{"formula": "trigonal indium gallium nitride InGaN2", "sg": "P3m1", "case": "(10-10) in-plane biaxial strain of +1%", "xc": "GFN1-xTB (tight binding)", "lowest optical phonon at the zone centre (negative if imaginary) [cm⁻¹]": 79.57}
{"formula": "monoclinic molybdenum vanadium oxide MoV3O8", "sg": "Cm", "case": "pressurized to 12 GPa", "xc": "r²SCAN", "longest distance from Mo to its first shell of neighbours [Å]": 2.141, "change in volume [%]": -5.510}
{"formula": "CoPt2NiSi4", "sg": "Pm", "xc": "GGA-PBE", "formation energy [eV per atom]": -0.6}
{"formula": "monoclinic platinum palladium nickel germanide Pt2PdNiGe4", "sg": "Pm", "case": "-1.5% [001] uniaxial strain", "xc": "GGA-PBE", "density of states within about 0.2 eV of the Fermi level [states/eV per atom]": 0.296, "energy relative to the unstrained cell [meV/atom]": 1.325, "uniaxial stress, positive in tension [GPa]": -1.750}
{"formula": "tetragonal B2Fe5P", "sg": "I4/mcm", "case": "(001) in-plane biaxial strain of +1.5%", "xc": "GGA-PBEsol", "volume [Å³ per atom]": 9, "experiment": "unstrained B2Fe5P (I4/mcm): volume 9.70 Å³/atom (diffraction)"}
{"formula": "orthorhombic tantalum niobium oxide TaNbO5", "sg": "Pmn21", "case": "-1% [010] uniaxial strain", "xc": "MACE-MPA-0 (machine-learned potential)", "energy relative to the unstrained cell [meV/atom]": 1.019, "uniaxial stress, positive in tension [GPa]": -2.364}
{"formula": "CdZnCl4", "sg": "C2/m", "xc": "PET-OMAD-S+D3(BJ) (machine-learned potential)", "formation energy [eV per atom]": -1.2}
{"formula": "orthorhombic hafnium tungsten vanadium oxide Hf2WVO8", "sg": "Cmmm", "xc": "r²SCAN", "longest distance from Hf to its first shell of neighbours [Å]": 2.118}
{"formula": "GeSi7", "sg": "R3", "case": "+0.8% biaxial strain in the (0001) plane", "xc": "r²SCAN", "volume [Å³ per atom]": 19}
{"formula": "trigonal Hf3Se8Te2V2", "sg": "P3m1", "case": "uniaxially strained by +1.5% along [1-100], zero transverse strain", "xc": "LDA", "density of states within about 0.4 eV of the Fermi level [states/eV per atom]": 0.497, "spin polarisation near the Fermi level [%]": 56.87, "largest spin moment on one atom [μB]": 1.430}
{"formula": "rhombohedral GaInSeTe", "sg": "R3m", "xc": "r²SCAN", "remark": "doubtful: it includes the strain energy of another functional's geometry", "formation energy [eV per atom]": -0.5}
{"formula": "tetragonal NbMoCo6 intermetallic", "sg": "P4/mmm", "xc": "GGA-PBEsol", "density of states within about 0.2 eV of the Fermi level [states/eV per atom]": 1.042, "spin polarisation near the Fermi level [%]": 2.76, "largest spin moment on one atom [μB]": 0.083}
{"formula": "rhombohedral Co3Zn2 intermetallic", "sg": "R-3m", "case": "ferromagnetic configuration", "xc": "GGA-PBE", "magnetic moment [μB per atom]": 0.9}
{"formula": "aluminum arsenide AlAs", "case": "(001) in-plane biaxial strain of -1%", "xc": "GFN1-xTB (tight binding)", "remark": "without LO-TO splitting", "highest zone-center phonon [cm⁻¹]": 344, "experiment": "unstrained AlAs (zinc blende, F-43m): highest zone-centre phonon 363 cm⁻¹ (Raman)"}
{"formula": "monoclinic Se", "sg": "C2/m", "xc": "r²SCAN", "volume [Å³ per atom]": 23, "experiment": "Se (P21/c): volume 28.47 Å³/atom (173 K, diffraction)"}
{"formula": "D019 Fe3Ge", "sg": "P63/mmc", "xc": "GGA-PBEsol", "magnetic moment [μB per atom]": 1.6, "experiment": "net moment 1.64 μB/atom (give or take 0.09, at 5 K, by vibrating-sample magnetometry, on a polycrystal)"}
{"formula": "rhombohedral lead cadmium sulfide Pb3CdS4", "sg": "R-3m", "xc": "LDA", "hole mass (harmonic mean over directions) [m_e]": 0.238}
{"formula": "trigonal Pd3AgAuIn intermetallic", "sg": "P3m1", "case": "in the Pd3AgCuIn lattice", "xc": "SCAN", "density of states within about 0.2 eV of the Fermi level [states/eV per atom]": 0.331}
{"formula": "Sr2Ca2Sb2O", "sg": "Imm2", "xc": "SevenNet-0 (machine-learned potential)", "shear modulus (Hill average) [GPa]": 16.22, "Young's modulus (Hill average) [GPa]": 42.66}
{"formula": "orthorhombic manganese palladium platinum oxide MnPdPt2O6", "sg": "Cmmm", "xc": "PBE+U", "formation energy [eV per atom]": -1.2}
{"formula": "orthorhombic TiW2 intermetallic", "sg": "Fmmm", "xc": "GGA-PBEsol", "density of states within about 0.2 eV of the Fermi level [states/eV per atom]": 0.981, "mean Fermi velocity [10⁵ m/s]": 4.657, "Drude plasma energy (mean over directions) [eV]": 6.861, "resistivity times mean free path, ρλ (mean over directions) [10⁻¹⁶ Ω m²]": 6.144}
{"formula": "rhombohedral Al2AsP", "sg": "R3m", "xc": "LDA", "electron effective mass [electron masses]": 0.32}
{"formula": "Ga5Al3N8", "sg": "Cm", "xc": "GGA-PBEsol", "shortest distance from N to its first shell of neighbours [Å]": 1.891, "longest distance from N to its first shell of neighbours [Å]": 1.958}
{"formula": "cubic vanadium titanium silicide VTiSi", "sg": "F-43m", "xc": "MACE-MPA-0 (machine-learned potential)", "remark": "doubtful: the cell is unstable against strain in DFT", "longitudinal speed of sound in a polycrystal [km/s]": 5.745, "transverse speed of sound in a polycrystal [km/s]": 1.983, "elastic Debye temperature [K]": 258.8}
{"formula": "monoclinic Ge3N8Si3", "sg": "Cc", "case": "(001) in-plane biaxial strain of +0.75%", "xc": "MACE-MPA-0 (machine-learned potential)", "energy relative to the unstrained cell [meV/atom]": 1.500, "mean in-plane stress, positive in tension [GPa]": 2.718}
{"formula": "cubic magnesium osmium hydride Mg2OsH6", "sg": "Fm-3m", "xc": "r²SCAN", "calculated band gap [eV]": 3.8}
{"formula": "SnTe2", "case": "sheet", "xc": "MS2", "work function [eV]": 5.2}
{"formula": "trigonal hafnium niobium telluride Hf3Nb2Te10", "sg": "P-3m1", "case": "in the Hf3V2Te10 lattice", "xc": "PBE+D3(BJ)", "remark": "doubtful: the average over energy may be far from the value at the Fermi level itself, and can even change the other way", "density of states within about 0.4 eV of the Fermi level [states/eV per atom]": 0.451}
{"formula": "Sc2InGaO6", "sg": "R3", "case": "+1.5% biaxial strain in the (0001) plane", "xc": "AM05", "calculated smallest direct gap [eV]": 3.145}
{"formula": "orthorhombic Ge2O8SiSn", "sg": "Cmmm", "case": "-0.5% [100] uniaxial strain", "xc": "HSE06@PBE", "calculated smallest direct gap [eV]": 3.691}
{"formula": "rhombohedral nickel hafnium oxide NiHfO3", "sg": "R3c", "xc": "revPBE", "magnetic moment [μB per atom]": 0.0}
{"formula": "rhombohedral Ru2RhNiAl4 intermetallic", "sg": "R-3m", "xc": "LDA", "density of states within about 0.2 eV of the Fermi level [states/eV per atom]": 0.181}